Calculated properties

Cs₂RbMg₃H₉ (space group R3̄m, no. 166) (-2% uniaxial strain along [11-20]) was studied in HSE06 (remark: without LO-TO splitting), where its highest-frequency Γ mode without LO–TO splitting equals 1274 cm⁻¹. Ru4Zr3Ge (space group Im-3m) was studied in r²SCAN+D3(BJ), where its formation enthalpy equals -0.69 eV atom⁻¹. Within r2SCAN, Cu₂TiSTe₂ (space group C2/m, no. 12) is found to have an average distance from the Ti site to its 9 nearest neighbors of 2.793 Å. AlGaN2 (space group Pmc21) was studied in HSE06, where its theoretical minimum direct energy gap equals 4.388 eV. Na4AuBr2Cl (space group P2/m) was studied in TASK, where its CBM effective mass equals 0.42 mₑ. Within PBEsol, Rb₂Hg₂TeSe (space group C2/m, no. 12) is found to have a mean atomic volume of 41.8 Å³/atom. Within PBEsol, La₂GaTe (space group P4/mmm, no. 123) is found to have a ρ × λ (directional average) of 20.45 10⁻¹⁶ Ω m², a bulk resistivity × MFP, basal plane of 22.17 10⁻¹⁶ Ω m², an out-of-plane (c-axis) ρλ product of 17.70 10⁻¹⁶ Ω m² and an isotropic Poisson ratio (VRH) of 0.362. Within LDA, stannite Cu₂ZnSnS₄ (+2.25% uniaxial strain along [100]) is found to have a mean atomic volume of 19.0 Å³/atom. As measured, unstrained Cu2ZnSnS4 (I-4) has a volume of 20.02 Å³/atom (293 K, diffraction). KRbAgRhF₆ (space group F4̄3m, no. 216) was studied in r²SCAN+D3(BJ), where its theoretical band gap equals 2.05 eV. SrCaPI (space group R3m, no. 160) was studied in PBEsol, where its directional harmonic mean hole mass ⟨1/mh*⟩⁻¹ equals 0.661 mₑ, its Hill-averaged shear modulus GH equals 20.91 GPa, its VRH Young's modulus equals 52.07 GPa, its C11 equals 68.82 GPa and its C12 equals 19.86 GPa. Within PBEsol, CaZrCu₂ (space group P4/mmm, no. 123) (remark: without LO-TO splitting) is found to have a highest-frequency Γ mode without LO–TO splitting of 199 cm⁻¹. Mg₂ZrIn (space group P4/mmm, no. 123) was studied in LDA (VWN), where its electronic density of states near the Fermi level (within about 0.2 eV) equals 0.609 states/eV per atom. YRh₂B₂ (space group Fddd, no. 70) (on the lattice of CaRh2B2) was studied in HSE06, where its theoretical band gap equals 0.00 eV. Within LDA, SnAs₂Se₂Te₂ (space group R3m, no. 160) is found to have a mean atomic volume of 25.7 Å³/atom. Within r2SCAN, MgSc₂In (space group P4/mmm, no. 123) is found to have an electronic density of states near the Fermi level (within about 0.2 eV) of 0.795 states/eV per atom, an average Fermi velocity of 2.828 10⁵ m/s, a ħω_p (directional average) of 3.425 eV, a basal-plane Drude plasma energy ħω_p of 3.678 eV, a c-axis Drude plasma frequency of 2.852 eV and a ρ × λ (directional average) of 17.39 10⁻¹⁶ Ω m². Within r2SCAN, L11 PtCu (space group R-3m) (+4.5% biaxial strain in the (11-20) plane) (remark: without LO-TO splitting) is found to have a highest-frequency Γ mode without LO–TO splitting of 185 cm⁻¹. Within HSE06, Cs₂KMoBrF₅ (space group I4mm, no. 107) (-1.5% biaxial strain in the (001) plane) is found to have a lowest q = 0 optical phonon frequency ν_opt (minus sign if imaginary) of 52.26 cm⁻¹. GaB₂ (space group P6/mmm, no. 191) (on the lattice of AlB2) was studied in HSE06, where its theoretical band gap equals 0.00 eV. Ca2Au3Ga (space group Cm) was studied in PET-OMat-S (machine-learned potential), where its formation enthalpy equals -0.74 eV atom⁻¹. Ta₂NbRu (space group Fm3̄m, no. 225) was studied in PBEsol, where its electronic density of states near the Fermi level (within about 0.2 eV) equals 0.607 states/eV per atom, its average Fermi velocity equals 4.903 10⁵ m/s, its Hill-averaged shear modulus GH equals 100.4 GPa, its VRH Young's modulus equals 264.3 GPa, its C11 equals 410.5 GPa and its C12 equals 154.3 GPa. PtAg3 (space group Pm-3m) (at 2 GPa) was studied in PBEsol (remark: without LO-TO splitting), where its highest-frequency Γ mode without LO–TO splitting equals 195 cm⁻¹. GaAl₄As₅ (space group I4̄m2, no. 119) was studied in PBEsol, where its mean atomic volume equals 22.9 Å³/atom. Within vdW-DF3-opt2, RuO₄ (space group I4̄2m, no. 121) (at 1.5 GPa) is found to have a theoretical band gap of 2.06 eV. Within HSE06, Ba₂Sr₂CaO₅ (space group Cm, no. 8) is found to have a formation enthalpy of -2.67 eV atom⁻¹.